With DFT-r2SCAN, we obtain for ordered HgSe0.5S0.5 (P-4m2, #115) a density of 7.67 g/cm³, an energy above competing phases of 24 meV/atom, a cohesive energy of 1.82 eV/atom and a states at Fermi level of 0.01 per eV per atom.

Experiment gives AsPO5 (P212121) a volume of 11.14 Å³/atom (diffraction). With r2SCAN+rVV10, we obtain for AsPO5 (P2_12_12_1, #19) a volume of 11.1 Å³ per atom.